Computed values

Crystal & Symmetry & Case & Functional & Result & experiment \\
\hline
TaWCo6 & P-6m2 & - & GGA-PBEsol & density ρ 13.21 g/cm3; average nearest-neighbour interatomic distance 2.451 Å; length of lattice vector a 5.064 Å; cell length c 4.065 Å; mean distance between the tantalum site and the 12 closest atoms 2.541 Å & - \\
Ge5SnN8 & I-4 & - & GGA-PBEsol & density ρ 5.939 g/cm3; average nearest-neighbour interatomic distance 1.855 Å; length of lattice vector a 6.902 Å; cell length c 6.972 Å; mean distance between the tin site and the 4 closest atoms 2.003 Å & - \\
CdZnW2O6 & R3 & - & GGA-PBEsol & density ρ 9.114 g/cm3; average nearest-neighbour interatomic distance 2.024 Å; length of lattice vector a 4.944 Å; cell length c 16.57 Å; mean distance between the tungsten site and the 6 closest atoms 2.031 Å & - \\
Cd3SeTe2 & Imm2 & - & GGA-PBEsol & density ρ 5.774 g/cm3; average nearest-neighbour interatomic distance 2.700 Å; length of lattice vector a 4.502 Å; unit-cell edge length b 13.51 Å; cell length c 6.350 Å; mean distance between the cadmium site and the 4 closest atoms 2.757 Å & - \\
TlCd & P4/mmm & - & GGA-PBEsol & density ρ 10.45 g/cm3; average nearest-neighbour interatomic distance 3.270 Å; length of lattice vector a 3.331 Å; cell length c 4.535 Å; mean distance between the thallium site and the 12 closest atoms 3.290 Å & - \\
TaWTiN3 & P-6 & - & GGA-PBEsol & density ρ 11.87 g/cm3; average nearest-neighbour interatomic distance 2.050 Å; length of lattice vector a 5.101 Å; cell length c 2.823 Å; mean distance between the titanium site and the 6 closest atoms 2.113 Å & - \\
ordered Ga0.5Al0.5N & R3m & 25% unlike-species pairs, R3m ordering & GGA-PBE & density ρ 4.612 g/cm3; average nearest-neighbour interatomic distance 1.925 Å & - \\
NbMoCN & P3m1 & - & GGA-PBE & density ρ 8.355 g/cm3; average nearest-neighbour interatomic distance 2.195 Å; length of lattice vector a 2.936 Å; cell length c 5.721 Å; mean distance between the molybdenum site and the 6 closest atoms 2.179 Å & - \\
wurtzite aluminum arsenide & - & - & GGA-PBE & density ρ 3.593 g/cm3; average nearest-neighbour interatomic distance 2.480 Å; length of lattice vector a 4.045 Å; cell length c 6.648 Å; mean distance between the arsenic site and the 4 closest atoms 2.482 Å & AlAs (zincblende, F-43m): density = 3.76 g/cm³ \\
TiWRh2 & P4/mmm & - & GGA-PBEsol & density ρ 12.58 g/cm3; average nearest-neighbour interatomic distance 2.709 Å; length of lattice vector a 2.780 Å; cell length c 7.472 Å; mean distance between the rhodium site and the 13 closest atoms 2.810 Å & - \\
full-Heusler Co2FeSi & - & - & GGA-PBE & density ρ 7.554 g/cm3; average nearest-neighbour interatomic distance 2.433 Å; length of lattice vector a 5.619 Å; mean distance between the cobalt site and the 8 closest atoms 2.433 Å & a = 5.64 Å (298 K) \\
Ta5Ge3 & I4/mcm & - & GGA-PBEsol & density ρ 14.34 g/cm3; average nearest-neighbour interatomic distance 2.639 Å; length of lattice vector a 10.07 Å; cell length c 5.132 Å; Ta-site bond distance averaged over the first neighbor shell 2.859 Å & a = 6.6, c = 12.01 Å (α, tetragonal) \\
HfTaC2 & P4/mmm & - & GGA-PBE & density ρ 13.42 g/cm3; average nearest-neighbour interatomic distance 2.277 Å; length of lattice vector a 3.228 Å; cell length c 4.553 Å; mean distance between the hafnium site and the 6 closest atoms 2.280 Å & Ta0.5Hf0.5C (alloy, rock salt, Fm-3m): density = 13.6 g/cm³ (X-ray diffraction) \\
Sn2ZrTiO6 & Fm-3m & - & r²SCAN & density ρ 5.990 g/cm3; average nearest-neighbour interatomic distance 2.145 Å; length of lattice vector a 8.062 Å; mean distance between the tin site and the 12 closest atoms 2.851 Å & - \\
Heusler Co2FeGe & Fm-3m & - & GGA-PBEsol & density ρ 8.996 g/cm3; average nearest-neighbour interatomic distance 2.453 Å; length of lattice vector a 5.666 Å; mean distance between the germanium site and the 8 closest atoms 2.453 Å & a = 5.743 Å (powder X-ray diffraction) \\
WMo2VTeO7 & Cm & - & PBE+D3(BJ) & density ρ 7.010 g/cm3; average nearest-neighbour interatomic distance 2.058 Å; length of lattice vector a 22.97 Å; unit-cell edge length b 2.853 Å; cell length c 4.921 Å; lattice angle β of the conventional cell 101.8 deg & - \\
AuCo4In3 & P-6m2 & - & GGA-PBEsol & density ρ 9.914 g/cm3; average nearest-neighbour interatomic distance 2.563 Å; length of lattice vector a 2.889 Å; cell length c 18.01 Å; mean distance between the cobalt site and the 12 closest atoms 2.714 Å & - \\
silicon carbide & P63/mmc & - & rev-vdW-DF2 & density ρ 2.289 g/cm3; average nearest-neighbour interatomic distance 1.788 Å; length of lattice vector a 3.097 Å; cell length c 7.006 Å; mean distance between the silicon site and the 3 closest atoms 1.788 Å & SiC (phase not stated): density = 3.17 g/cm³ (293 K) \\
C3Si5 & R3m & - & GGA-PBEsol & density ρ 3.000 g/cm3; average nearest-neighbour interatomic distance 1.880 Å; length of lattice vector a 3.125 Å; cell length c 34.65 Å; mean distance between the carbon site and the 4 closest atoms 1.863 Å & - \\
yttrium scandate & P63/mmc & - & GGA-PBE & density ρ 4.399 g/cm3; average nearest-neighbour interatomic distance 2.116 Å; length of lattice vector a 3.579 Å; cell length c 12.38 Å; mean distance between the scandium site and the 5 closest atoms 2.069 Å & YScO3 (perovskite, Pnma): density = 4.931 g/cm³ (from unit-cell volume) \\
Ba2PdO3 & Immm & - & GGA-PBE & density ρ 6.660 g/cm3; average nearest-neighbour interatomic distance 2.269 Å; length of lattice vector a 3.872 Å; unit-cell edge length b 4.134 Å; cell length c 13.37 Å; mean distance between the barium site and the 7 closest atoms 2.784 Å & a = 3.836, b = 4.08, c = 13.335 Å (diffraction, on the paper's own axes) \\
ReW3Se4Te4 & P3m1 & - & r2SCAN+rVV10 & density ρ 9.352 g/cm3; average nearest-neighbour interatomic distance 2.596 Å; length of lattice vector a 3.428 Å; cell length c 27.29 Å; mean distance between the rhenium site and the 6 closest atoms 2.604 Å & - \\
YScIn2N4 & P1 & - & GGA-PBE & density ρ 6.631 g/cm3; average nearest-neighbour interatomic distance 2.296 Å; length of lattice vector a 5.750 Å; unit-cell edge length b 6.683 Å; cell length c 6.699 Å & - \\
TlAg2PS4 & I-42m & - & GGA-PBEsol & density ρ 5.521 g/cm3; average nearest-neighbour interatomic distance 2.320 Å; length of lattice vector a 6.556 Å; cell length c 8.108 Å; mean distance between the thallium site and the 8 closest atoms 3.256 Å & - \\
Ti12In2SnSi & P-6m2 & - & GGA-PBEsol & density ρ 5.863 g/cm3; average nearest-neighbour interatomic distance 2.819 Å; length of lattice vector a 5.768 Å; cell length c 9.345 Å; mean distance between the silicon site and the 12 closest atoms 2.838 Å & - \\
bismuth antimonide & P63/mmc & - & GGA-PBEsol & density ρ 8.719 g/cm3; average nearest-neighbour interatomic distance 3.163 Å; length of lattice vector a 4.338 Å; cell length c 7.729 Å; minimum distance from Bi to any other atom 3.163 Å & BiSb (R-3m): density = 8.392 g/cm³ (284.15 K, specific gravity of Bi-Sb alloy) \\
IrCuAl4 & P4/mmm & - & GGA-PBEsol & density ρ 6.068 g/cm3; average nearest-neighbour interatomic distance 2.535 Å; length of lattice vector a 4.289 Å; cell length c 5.411 Å; mean distance between the iridium site and the 10 closest atoms 2.570 Å & - \\
Sc4YN5 & I4/mmm & - & GGA-PBE & density ρ 4.606 g/cm3; average nearest-neighbour interatomic distance 2.228 Å; length of lattice vector a 3.263 Å; cell length c 22.94 Å; mean distance between the yttrium site and the 6 closest atoms 2.343 Å & - \\
AgCd & Pm-3m & - & r²SCAN & density ρ 9.786 g/cm3; average nearest-neighbour interatomic distance 2.896 Å; length of lattice vector a 3.344 Å; mean distance between the silver site and the 8 closest atoms 2.896 Å & a = 3.332 Å (cP2, 293 K) \\
α-zirconium & - & - & GGA-PBEsol & density ρ 6.737 g/cm3; average nearest-neighbour interatomic distance 3.153 Å; length of lattice vector a 3.184 Å; cell length c 5.123 Å; mean distance between the zirconium site and the 12 closest atoms 3.168 Å & density = 6.506 g/cm³ (at STP), a = 3.231, c = 5.148 Å (α (hexagonal), 293 K) \\
cubic sodium selenoantimonate & - & (001) in-plane biaxial strain of -2.4% & GGA-PBE & density ρ 4.001 g/cm3; average nearest-neighbour interatomic distance 2.729 Å; shortest center-to-vertex distance in the Sb coordination polyhedron 2.519 Å; maximum first-shell bond length around antimony 2.519 Å; (001) out-of-plane strain 2.416 % & - \\
tantalum nitride & P63/mmc & - & GGA-PBEsol & density ρ 15.47 g/cm3; average nearest-neighbour interatomic distance 2.198 Å; length of lattice vector a 2.946 Å; cell length c 5.568 Å; mean distance between the tantalum site and the 6 closest atoms 2.198 Å & a = 3.048, c = 4.918 Å (diffraction); TaN (phase not stated): density = 13.7 g/cm³ \\